crystal	symmetry	case	method	remark	result	measured
TiGeO3	R-3, #148	-	AMSET (on r2SCAN's bands)	-	electron drift mobility in the PV cell 19.6 cm2/V·s; hole mobility μ_p in the solar cell 108.4 cm2/V·s	-
KScSiO4	P31c, #159	-	DD-RSH-CAM	-	computed VBM–CBM gap 8.40 eV	-
BaEr2CoO5	Immm, #71	-	r2SCAN+U	4f moments left out	magnetization M 0.00 μ_B/atom	-
pyrochlore cadmium pyroniobate	-	-	derived from the RPA on formation and cohesion (on r2SCAN's orbitals)	-	E_form(RPA) normalised by the number of O atoms -3.56 eV	-
(201) HfZr4C4 surface	C2/m, #12	-	r2SCAN	-	vacuum work function 3.18 eV	-
Bi3ScO6	R-3, #148	-	r2SCAN	-	ΔE_f -1.87 eV per atom	-
monoclinic lanthanum tantalate	-	-	r2SCAN	-	ρ 7.78 g/cm³; formation energy ΔE_cp relative to the most competing phases -54 meV/atom; cohesive energy (E_coh) 7.40 eV per atom	-
Hf3SnO8	P2	-	r2SCAN	-	ρ 8.90 g/cm³; formation energy ΔE_cp relative to the most competing phases 34 meV/atom; cohesive energy (E_coh) 7.04 eV per atom	-
TmNiAl2	Cmcm, #63	-	r2SCAN	-	shear modulus G 67 GPa; Young's modulus 167 GPa	-
(310) Co3SnB surface	Pm-3m, #221	-	r2SCAN	-	surface formation energy 1.85 J m-2	-
Nb3Co2Si	Fd-3m, #227	-	PBEsol+DMFT at 600 K with a fixed double counting	-	magnetic-ion contribution to the states at the poorer edge of the DMFT gap (0 if there is no gap or a wide band sets it) 0.00 %	-
Ba3Sc4O9	R-3m	-	r2SCAN+rVV10	-	average volume per atom 14.3 A^3/atom	-
Ti5Tc4Cu	P4/mmm, #123	-	r2SCAN	-	shear modulus G 64 GPa; Young's modulus 172 GPa	-
stannite Cu2HgSnSe4	-	-	r2SCAN	-	shear modulus G 22 GPa; Young's modulus 58 GPa	-
calcium hexafluorotitanate (CaTiF6)	Fm-3m, #225	-	r2SCAN	-	ΔE_f -3.91 eV per atom	-
beta-silver gallium oxide	-	-	r2SCAN	-	ΔE_f -1.33 eV per atom	-
Ca2RhIrO6	C2/m, #12	-	r2SCAN	-	ρ 6.98 g/cm³; cohesive energy (E_coh) 5.28 eV per atom; DOS at the Fermi level 0.24 per eV per atom	-
Sr3Ni2Cu4P6	I4/mmm, #139	-	r2SCAN	-	average volume per atom 16.2 A^3/atom	-
Ge2Te3	P-31m, #162	-	r2SCAN	-	bulk modulus B 10 GPa	-
perfluoroethane (C2F6)	C2/m, #12	(110) facet	r2SCAN+D4	-	surface formation energy 0.06 J m-2	-
In2Te	P-3m1, #164	-	r2SCAN	-	shear modulus G 16 GPa; Young's modulus 41 GPa	-
Sc2Ni6B	Fm-3m, #225	-	r2SCAN	-	ΔE_f -0.49 eV per atom	-
Ca3(TeO3)2Br2	C2/m, #12	-	HSE06	-	computed VBM–CBM gap 4.62 eV	-
MnP-type zirconium monotelluride	-	-	r2SCAN+rVV10	-	ρ 7.42 g/cm³; formation energy ΔE_cp relative to the most competing phases 32 meV/atom; cohesive energy (E_coh) 5.28 eV per atom; DOS at the Fermi level 0.37 per eV per atom	-
TlGeS2	Pnma, #62	-	r2SCAN+rVV10	-	bulk modulus B 24 GPa	-
strontium metasilicate (SrSiO3)	P-1, #2	-	r2SCAN	-	average volume per atom 14.2 A^3/atom	SrSiO3 (C2/c): volume 14.87 Å³/atom (293 K, diffraction)
V2GaSn2	Cmce	-	r2SCAN	-	magnetization M 0.00 μ_B/atom	-
(10-11) Nb4GaC2 surface	P63/mmc, #194	-	r2SCAN	-	vacuum work function 3.93 eV	-
rutile ZnF2	P42/mnm	-	HSE06	-	computed VBM–CBM gap 6.16 eV	band gap 7.0 eV
(100) NaFe2GeN surface	Cmcm, #63	-	r2SCAN	-	vacuum work function 3.92 eV	-
SrV2O5	Pmmn, #59	-	HSE06	-	maximum local magnetic moment 0.70 μ_B; magnetization 0.00 T; energy of the lowest non-ferromagnetic order relative to the ferromagnetic state -13 meV per magnetic atom	-
CaCuSb	P63/mmc, #194	-	r2SCAN+rVV10	-	ΔE_f -0.79 eV per atom	-